When a Fe_Mn center in cubic Co4MnY (F-43m) (1-in-4 replacement) is calculated with DFT-r2SCAN, the cell length a is 6.924 Å, the average distance from the dopant site to its 16 nearest neighbors is 2.889 Å and the relative change in volume per atom is -0.710 %.
When orthorhombic Mo6NbTaTi (Fmm2) is calculated with DFT-r2SCAN, the cell length a is 4.577 Å, the cell parameter along the b axis is 13.33 Å, the lattice parameter c is 9.515 Å, the D_calc is 10.27 g/cm3, the average distance from each atom to its closest neighbor is 2.696 Å and the smallest interatomic separation is 2.665 Å.
We ran r2SCAN+D3(BJ) on a N_S center in hexagonal MoW3S2Se6 (P-6m2) (1-in-6 replacement) and found that its cell length a is 3.256 Å, its lattice parameter c is 25.69 Å, its average distance from the dopant site to its 3 nearest neighbors is 2.010 Å and its relative change in volume per atom is -0.950 %.
When an As_Se center (site 2 of 3) in orthorhombic MoWSe3Te (Pmm2) (1-in-12 replacement) is calculated with r2SCAN+D3(BJ), the cell length a is 3.373 Å, the cell parameter along the b axis is 13.13 Å, the lattice parameter c is 5.835 Å, the average distance from the dopant site to its 3 nearest neighbors is 2.524 Å and the relative change in volume per atom is -1.123 %.
When a Mn_Si center in wurtzite-derived ZnSiN2 (1-in-8 replacement) is calculated with DFT-HSE06, the cell length a is 5.311 Å, the cell parameter along the b axis is 6.259 Å, the lattice parameter c is 5.024 Å, the average distance from the dopant site to its 4 nearest neighbors is 1.853 Å and the relative change in volume per atom is 1.377 %.
In experiments on Nb2Cu3O8 (P-1), a = 5.183, b = 5.483, c = 6.012 Å (300 K, synchrotron powder XRD, on the paper's own axes). We ran DFT-PBEsol on triclinic Nb2Cu3O8 (P-1) (remark: not the ground state) and found that its cell length a is 5.185 Å, its cell parameter along the b axis is 5.431 Å and its lattice parameter c is 6.006 Å.
We ran DFT-r2SCAN on a Sn_Pt center in cubic In2Pt (Fm-3m) (25% Sn substitution) and found that its cell length a is 6.545 Å, its average distance from the dopant site to its 8 nearest neighbors is 2.974 Å and its relative change in volume per atom is 6.726 %.
We ran DFT-r2SCAN on In2AlAsSb2 (Pm) and found that its cell length a is 7.664 Å, its cell parameter along the b axis is 4.427 Å and its lattice parameter c is 10.83 Å.
Experimentally, Al3Ir (P63/mmc) has c = 7.756 Å (Na3As type). When hexagonal Al3Ir (P63/mmc) is calculated with DFT-PBEsol, the cell length a is 4.268 Å and the lattice parameter c is 7.736 Å.
When YZr2N3 (P-3m1) is calculated with DFT-r2SCAN, the cell length a is 3.301 Å, the lattice parameter c is 8.121 Å, the D_calc is 6.791 g/cm3, the average distance from each atom to its closest neighbor is 2.319 Å and the smallest interatomic separation is 2.299 Å.
When a Cd_Ag center in tetragonal Ag2Pd9Sc (P4/mmm) (1-in-8 replacement) is calculated with DFT-r2SCAN, the cell length a is 3.965 Å, the lattice parameter c is 11.88 Å, the average distance from the dopant site to its 12 nearest neighbors is 2.812 Å and the relative change in volume per atom is 0.219 %.
We ran DFT-r2SCAN on Hf substituting for Sc in BaScAu (P4/nmm) (1 in 8) and found that its cell length a is 4.878 Å, its lattice parameter c is 7.591 Å, its average distance from the dopant site to its 4 nearest neighbors is 2.747 Å and its relative change in volume per atom is -0.215 %.